Computed values

Experimentally, MgZn2O3 (alloy, P63mc) has a band gap of 3.99 eV (film, optical transmission). With B1WC, we obtain for Ag substituting for Zn (site 2 of 2) in MgZn2O3 (P-3m1) (1 in 16) a calculated max. energy gap near E_F of 1.025 eV, a calculated energy separation between the highest filled and lowest empty states of 0.000 eV, a total magnetization of the cell of 1 μB and a largest on-site spin moment of 0.356 μB. Calculations on a neutral vacant zinc site (Vac_{Zn}) (site 4 of 4) in ordered Mg₀.₁₂₅Zn₀.₈₇₅O (#5) (32-atom cell, μ_i = μ_i(pure element)) with DFT-LDA (remark: doubtful: it includes the strain energy of another functional's geometry) yield a defect formation energy of 6.00 eV. With DFT-LDA, we obtain for a neutral palladium-on-germanium antisite (Pd_{Ge}) (next to 4 Ni, 4 Pd and 1 Rh) in Ge2 Ni2 Pd1 Rh1 (#99) (24 atoms/cell) a near-Fermi-level density of states (DOS, window half-width ≈ 0.4 eV) of 0.738 states/eV per atom. Calculations on a substitutional germanium impurity at the indium site (Ge_{In}) (site 4 of 8) in ordered InTe₀.₂₅Se₀.₅S₀.₂₅ (#6) (sublattice concentration 1/16) with HSE06+D3(BJ) yield a substitution energy of 1.79 eV. With MACE-MPA-0 (machine-learned potential), we obtain for N4 Si2 Sn1 (#6) a formation energy from the elements of -0.61 eV per atom. Calculations on a neutral Li-on-Sb antisite in NaLi2Sb (Fm-3m) (32-atom cell) with DFT (PBEsol) (remark: doubtful: the moment doesn't fit the electron count, so bands are partly filled on this k-mesh) yield a total magnetization of the cell of 0.846 μB and a largest on-site spin moment of 0.136 μB. With SG4, we obtain for LaIr4B4 (P42/n) a near-Fermi-level density of states (DOS, window half-width ≈ 0.4 eV) of 0.342 states/eV per atom. With r2SCAN+rVV10, we obtain for ordered Si₂Se₀.₇₅S₀.₂₅ (#8) a bulk modulus B_0 of 40 GPa. Calculations on Hf1 S6 Sn1 V1 (#8) with N12 yield a largest on-site spin moment of 0.957 μB. With MACE-MPA-0+D3(BJ) (machine-learned potential), we obtain for a substitutional tellurium impurity at the iodine site (Te_{I}) (3-fold site) in SrI2-type EuI₂ (sublattice concentration 1/16) a substitution energy of 1.52 eV. Calculations on the (1 1 0) surface plane of Au5 Zn2 (#15) (film 9.1 angstroms in thickness) with HSE06 hybrid DFT yield a near-Fermi-level density of states (DOS, window half-width ≈ 0.2 eV) of 0.249 states/eV per atom. With HSE06 hybrid DFT, we obtain for the (1 0 0) surface plane of Al1 Fe5 Mn2 (#139) (film 9.7 angstroms in thickness) (remark: doubtful: the run may have ended in a false, metastable or unconverged electronic or spin state) a magnetization M of 2.51 Bohr magnetons per atom. With WC, we obtain for a neutral vanadium-on-zinc antisite in Mn2 V1 Zn1 (#123) (32-atom cell, μ_i = μ_i(pure element)) (remark: doubtful: it includes the strain energy of another functional's geometry) a defect formation energy of 0.01 eV. Calculations on ordered Al₁.₅In₀.₅O₃ (#8) with DFT (PBEsol) yield a hole effective mass (harmonic mean over directions) of 2.850 mₑ and a mixing energy relative to In₂O₃ and Al₂O₃ in the C2/m structure of 41.82 meV/atom. With DFT (PBEsol), we obtain for Mn3 O6 W1 (#148) (remark: not the ground state; doubtful: two programs disagree under PBEsol) a spectral reflectance at 589 nm of 17.26 %, an extinction coefficient κ (λ = 589 nm) of 0.890 and an extinction coefficient κ (λ = 193 nm) of 1.345. Calculations on a substitutional arsenic impurity at the copper site (As_{Cu}) in rhombohedral LaCuO₃ (12.5% As-doped) with r2SCAN meta-GGA yield a near-Fermi-level density of states (DOS, window half-width ≈ 0.4 eV) of 0.260 states/eV per atom. With TM, we obtain for Te substituting for Nb in ferroelectric LiNbO3 (R3c) (12.5% Te) (remark: doubtful) a total magnetization of the cell of 0.407 μB and a largest on-site spin moment of 0.074 μB. Calculations on neutral nitrogen in an interstitial position (Nᵢ) in Ag1 La4 Mg3 (#123) (32 atoms/cell) with HSE06 hybrid DFT yield a near-Fermi-level density of states (DOS, window half-width ≈ 0.4 eV) of 0.744 states/eV per atom. Calculations on a neutral zinc-on-gallium antisite (Zn_{Ga}) in Ga1 V1 Zn2 (#123) (32-atom cell, μ_i = μ_i(pure element)) with PET-OMat-S (machine-learned potential) yield a defect formation energy of 0.17 eV. With SCAN+rVV10, we obtain for Li2RuBr6 (P-31m) a near-Fermi-level density of states (DOS, window half-width ≈ 0.2 eV) of 0.596 states/eV per atom, a spin polarization near the Fermi level of -100 % and a largest on-site spin moment of 1.382 μB. Calculations on Hf1 Mo1 N6 Nb3 Zr1 (#38) with DFT (PBEsol) yield a near-Fermi-level density of states (DOS, window half-width ≈ 0.4 eV) of 0.361 states/eV per atom, a highest Γ-point phonon frequency of the simulation cell of 652.3 cm-1 and a mixing energy relative to Hf₂Nb₃MoN₆ and Zr₂Nb₃MoN₆ in the Amm2 structure of 1.468 meV/atom. With DFT-LDA, we obtain for a neutral vacant tin site (Vac_{Sn}) in Sb3 Sn1 (#25) (32 atoms/cell) a near-Fermi-level density of states (DOS, window half-width ≈ 0.4 eV) of 0.405 states/eV per atom. Calculations on a substitutional silver impurity at the cadmium site (Ag_{Cd}) (next to 1 S and 3 Te) in Cd3 S1 Te2 (#156) (8.33% Ag-doped) with OFR2 (remark: doubtful: the moment doesn't fit the electron count, so bands are partly filled on this k-mesh) yield a total magnetization of the cell of 0.555 μB and a largest on-site spin moment of 0.069 μB. With DFT (PBEsol), we obtain for BaMnAl3 (Pm-3m) a VRH Poisson's ratio of 0.219, a longitudinal wave velocity of the polycrystalline aggregate of 5.699 km/s, a transverse acoustic velocity v_T in polycrystalline form of 3.418 km/s and a Debye temperature from elastic constants of 408.3 K. Calculations on Y8CN3 (R-3m) with r2SCAN meta-GGA yield a cell length a of 7.065 angstrom and a lattice parameter c of 17.85 angstrom. Calculations on La2 O1 Y2 (#123) with r2SCAN+rVV10 yield a near-Fermi-level density of states (DOS, window half-width ≈ 0.4 eV) of 0.924 states/eV per atom. With OFR2, we obtain for a substitutional lanthanum impurity at the barium site (La_{Ba}) in Ba1 Pt4 Si4 (#87) (sublattice concentration 1/4) a near-Fermi-level density of states (DOS, window half-width ≈ 0.4 eV) of 0.319 states/eV per atom. Calculations on the (0 0 1) surface plane of Ce1 Ru1 Sn1 (#12) (film 9.6 angstroms in thickness) with r2SCAN meta-GGA (remark: doubtful: the average over energy may be far from the value at the Fermi level itself, and can even change the other way) yield a near-Fermi-level density of states (DOS, window half-width ≈ 0.2 eV) of 0.772 states/eV per atom. Calculations on Au4 Ni1 Sn10 (#166) with WC (remark: doubtful: it includes the strain energy of another functional's geometry) yield a formation energy from the elements of -0.09 eV per atom. Calculations on Ta5 Te2 (#139) with rVV10 yield a formation energy from the elements of -0.13 eV per atom. With r2SCAN+SOC, we obtain for Nb2Zn3Ga (R-3m) a near-Fermi-level density of states (DOS, window half-width ≈ 0.4 eV) of 0.406 states/eV per atom. With DFT (PBEsol), we obtain for In1 La1 Pd1 Pt1 (#187) a lowest optical-branch frequency at the BZ center (negative for an imaginary mode) of 49.29 cm-1.